DFT results

magnesia by HSE06@PBE → calculated band-gap energy 6.5 eV; vs experimental value: band gap 8.0 eV (NaCl type)
magnesium zinc oxide Mg2ZnO3 (space group P-3m1) by DFT-LDA → calculated band-gap energy 3.3 eV
magnesium tin titanium oxide Mg2SnTiO6 (space group P4/mmm), at 3 GPa by LAK → calculated band-gap energy 2.1 eV
indium aluminum antimonide InAlSb2 (space group P3m1) by r²SCAN+D3(BJ) → calculated band-gap energy 0.9 eV
calcium osmium hydride Ca2OsH6 (space group Fm-3m), +1% biaxial strain in the (110) plane by HSE06 hybrid DFT → calculated band-gap energy 4.0 eV
strontium cadmium arsenide SrCd2As2 (space group P-3m1), +2.4% biaxial strain in the (0001) plane by HSE06@PBE (remark: doubtful: the step to a band edge, which was taken from another method's bands, may not hold here) → calculated band-gap energy 0.6 eV
intermetallic RhCu3Al8 (space group C2), +2.4% biaxial strain in the (001) plane, other dimensions held by optB88-vdW → calculated band-gap energy 0.0 eV
In2PAs (space group P3m1) by HSE06 hybrid DFT → calculated band-gap energy 0.4 eV
intermetallic Fe2CoPt (space group Cmcm), +4.5% shear strain between [010] and [100] by DFT (PBEsol) → calculated band-gap energy 0.0 eV
SnSSe (space group R3m) by r²SCAN+D3(BJ) → calculated band-gap energy 0.4 eV; vs experimental value: SnSSe (alloy, P-3m1): band gap 1.59 eV (nanostructure, diffuse reflectance)
InBN2 (space group Cm) by DFT (PBE) → calculated band-gap energy 0.8 eV
WOS (space group Cmmm) by LAK → calculated band-gap energy 0.0 eV
Li8BaSrB4O12 (space group Cmmm) by PBE+D3(BJ) → calculated band-gap energy 4.1 eV
PbSb2P2I2 (space group R3m) by DFT (PBE) → calculated band-gap energy 0.0 eV
Fe2CoIn (space group P4/mmm) by revTPSS → calculated band-gap energy 0.0 eV
tantala (space group Pmm2) by HSE06@PBE → calculated band-gap energy 3.9 eV; vs experimental value: Ta2O5 (phase not stated): band gap 4.0 eV (approximate)